DFT results

formula & symmetry & system & functional & remark & result & lab value \\
\hline
TaNbC$_2$ & I4$_1$/amd & - & HSE & doubtful: it includes the strain energy of another functional's geometry & E$_{form}$ -0.72 eV/atom & - \\
GeSiC & P1 & Sb at the Ge position (SbGe) (site 3 of 4), substituted fraction x = 1/8 & HISS & doubtful: the cell isn't fully relaxed & electronic density of states near the Fermi level (within about 0.4 eV) 0.066 states/eV per atom & - \\
CsAuSe$_3$(001) surface & C2/c & 3.5 Å slab & GGA-PBEsol & - & ionisation energy 4.96 eV & - \\
Nb$_5$Mo$_4$Fe(101) surface & P4/mmm & 9.3 Å slab & HSE & doubtful & work function φ 3.48 eV & - \\
AgCdInSe3 & Cm & (010) surface, 8.5 Å film & HSE & - & computed smallest direct gap 1.966 eV & - \\
Pd$_3$Ag$_2$S & P4$_1$32 & neutral Ag-on-Pd antisite defect (AgPd), 24 atoms per supercell, pure elements as reference & MS-PBEl & doubtful: it includes the strain energy of another functional's geometry & defect formation enthalpy ΔH$_f$ 0.80 eV & - \\
Ni2GeO4 & Fd-3m & Se substituting for Ni, 12.5% Se & HSE & - & computed widest band gap in the vicinity of the Fermi level 2.111 eV; computed E$_{LUMO}$ − E$_{HOMO}$ 2.111 eV; cell spin magnetic moment 14 μ_B; maximum spin magnetic moment on a single atom 1.754 μ_B & - \\
Ga$_5$Al$_2$Sb$_7$ & P1 & Cd at the Ga position (CdGa) (site 1 of 3), substituted fraction x = 1/10 & HSE & - & computed widest band gap in the vicinity of the Fermi level 0.951 eV; computed E$_{LUMO}$ − E$_{HOMO}$ 0.000 eV & - \\
In5SbP2S3 & Pmm2 & - & HSE & - & E$_{onset}$ (α = 10 μm⁻¹) 2.859 eV; R(589 nm) 24.73 %; n(589 nm) 2.968; imaginary part of the refractive index at 589 nm 0.166; n(193 nm) 1.759; imaginary part of the refractive index at 193 nm 2.029 & - \\
YSc$_2$N$_3$(100) surface & Pmmn & 9.7 Å slab & r²SCAN & - & ionisation energy 3.07 eV & - \\
BaTlSb & P6$_3$mc & - & PET-OMat-S (machine-learned potential) & - & elastic modulus C$_{44}$ 17.33 GPa; Poisson's ratio ν$_H$ in the Hill approximation 0.259; longitudinal sound speed in the polycrystalline material 2.639 km s⁻¹; isotropic aggregate V$_S$ 1.505 km s⁻¹; Debye temperature (elastic) 145.2 K & - \\
C40 TaSi2 & P6422 & - & LDA & - & average volume per atom 14.2 Å³ per atom & volume = 14.47 Å³/atom (diffraction) \\
Fe$_3$Co$_5$Ni$_2$ & Cm & Mn at the Fe position (MnFe) (site 1 of 3), substituted fraction x = 1/9 & GGA-PBEsol & doubtful & electronic density of states near the Fermi level (within about 0.4 eV) 1.217 states/eV per atom; DOS spin polarization near E$_F$ -26.38 %; cell spin magnetic moment 41.34 μ_B; maximum spin magnetic moment on a single atom 2.442 μ_B & - \\
BeCdSn2As4 & I-4 & (100) surface, 11.6 Å film & HSE & - & computed E$_g$ 1.21 eV & - \\
β-Mn-type Mo$_3$Al$_2$C & - & P at the C position (PC), substituted fraction x = 1/4 & LDA & doubtful: it includes the strain energy of another functional's geometry & ΔE$_{sub}$ -0.10 eV & - \\
InGa$_5$Te$_4$S$_2$ & Cm & I at the Te position (ITe) (site 3 of 4), 8.33% I doping & HSE06+D3(BJ) & - & computed widest band gap in the vicinity of the Fermi level 0.956 eV; computed E$_{LUMO}$ − E$_{HOMO}$ 0.000 eV & - \\